Calculated properties

rutile-type IrO2, -2.25% biaxial strain parallel to (001)
functional: LDA
DOS within ~0.2 eV of EF: 0.422 states/eV per atom
strain-induced change in total energy: 17.76 meV per atom
average in-plane normal stress (+ tensile, − compressive): -12.99 GPa

VZr4C5 [R-3m, no. 166], -1.5% biaxial strain parallel to (0001)
functional: PBEsol
DOS within ~0.2 eV of EF: 0.296 states/eV per atom
strain-induced change in total energy: 8.943 meV per atom
average in-plane normal stress (+ tensile, − compressive): -8.042 GPa

WTaS2Se2 [P3m1, no. 156], -1.5% biaxial strain parallel to (0001)
functional: PBE+D3(BJ)
DOS within ~0.2 eV of EF: 0.434 states/eV per atom
strain-induced change in total energy: 7.227 meV per atom
average in-plane normal stress (+ tensile, − compressive): -3.947 GPa

rock-salt HfN [Fm-3m, no. 225]
functional: PBE
DOS within ~0.2 eV of EF: 0.316 states/eV per atom
mean Fermi speed: 10.55 10⁵ m/s
C12: 109.0 GPa
C44: 117.1 GPa
measured: C12 = 119 GPa (rock salt), C44 = 150 GPa (295 K, neutron scattering)

CdLuGe [P6_3mc, no. 186]
functional: PW91
DOS within ~0.2 eV of EF: 0.355 states/eV per atom

Na4CuTl3 [P-4m2]
functional: PBEsol
DOS within ~0.2 eV of EF: 0.366 states/eV per atom

B20 NiSi
functional: PW91
DOS within ~0.2 eV of EF: 0.342 states/eV per atom

elpasolite VKRb2F6
functional: PBEsol
DOS within ~0.2 eV of EF: 0.755 states/eV per atom
electron spin polarization in an energy window around EF: 100 %
maximum site-projected spin moment: 1.842 Bohr magnetons

SnIn2Cu3Au3 [P3m1, no. 156], using the Au3Ag3In2Sn cell parameters
functional: vdW-DF-cx
DOS within ~0.2 eV of EF: 0.444 states/eV per atom

PdCo2Fe [P4/mmm, no. 123]
functional: PBEsol
DOS within ~0.2 eV of EF: 0.897 states/eV per atom
mean Fermi speed: 3.218 10⁵ m/s
electron spin polarization in an energy window around EF: -67.84 %
maximum site-projected spin moment: 2.762 Bohr magnetons

Ni3Pd [Cmmm, no. 65]
functional: PW91
DOS within ~0.2 eV of EF: 1.569 states/eV per atom
mean Fermi speed: 2.480 10⁵ m/s
electron spin polarization in an energy window around EF: -78.79 %
maximum site-projected spin moment: 0.758 Bohr magnetons

TiZrTe4 [P2/m]
functional: PBE
DOS within ~0.2 eV of EF: 0.364 states/eV per atom

Zn4LaLiGe4 [P4mm, no. 99], uniaxial strain ∥ [110]: +1.5%
functional: RPBE
DOS within ~0.2 eV of EF: 0.189 states/eV per atom

hexagonal close-packed La, +0.8% biaxial strain parallel to (0001)
functional: r2SCAN
DOS within ~0.2 eV of EF: 1.918 states/eV per atom
strain-induced change in total energy: 0.840 meV per atom
average in-plane normal stress (+ tensile, − compressive): 0.416 GPa

ReMo2S6 [P3m1, no. 156], under biaxial strain of +3% in the (0001) plane, other dimensions fixed
functional: PBE+D3(BJ)
DOS within ~0.2 eV of EF: 0.349 states/eV per atom
electron spin polarization in an energy window around EF: 16.55 %
maximum site-projected spin moment: 0.378 Bohr magnetons
strain-induced change in total energy: 16.70 meV per atom
average in-plane normal stress (+ tensile, − compressive): 5.253 GPa

TaSiC2 [P6_3mc, no. 186], using the TiSiC2 cell parameters
functional: WC
DOS within ~0.2 eV of EF: 0.315 states/eV per atom

ReSnS2Se2 [P3m1, no. 156]
functional: rev-vdW-DF2
DOS within ~0.2 eV of EF: 0.504 states/eV per atom

Ni3PtGeSi3 [Pm, no. 6], +2% biaxial strain parallel to (001)
functional: PBEsol
DOS within ~0.2 eV of EF: 0.276 states/eV per atom
strain-induced change in total energy: 8.858 meV per atom
average in-plane normal stress (+ tensile, − compressive): 5.365 GPa

Sn2CuAg2Ni3 [Pmm2, no. 25], under biaxial strain of +3% in the (001) plane, other dimensions fixed
functional: LAK
DOS within ~0.2 eV of EF: 0.515 states/eV per atom

Ni6ZrCaB [P4mm, no. 99]
functional: PBEsol
DOS within ~0.2 eV of EF: 0.415 states/eV per atom

TiW [Cmmm]
functional: WC
DOS within ~0.2 eV of EF: 1.359 states/eV per atom
mean Fermi speed: 4.168 10⁵ m/s

Mo5Ta [Cmmm, no. 65], +2% biaxial strain parallel to (001)
functional: vdW-DF-cx
remark: doubtful: the average over energy may be far from the value at the Fermi level itself, and can even change the other way
DOS within ~0.2 eV of EF: 0.549 states/eV per atom

CuCoGe2 [Pmn2_1, no. 31], -1% biaxial strain parallel to (100)
functional: r2SCAN
DOS within ~0.2 eV of EF: 0.361 states/eV per atom

Nb3HfSi4 [Pm, no. 6]
functional: PBEsol
DOS within ~0.2 eV of EF: 0.507 states/eV per atom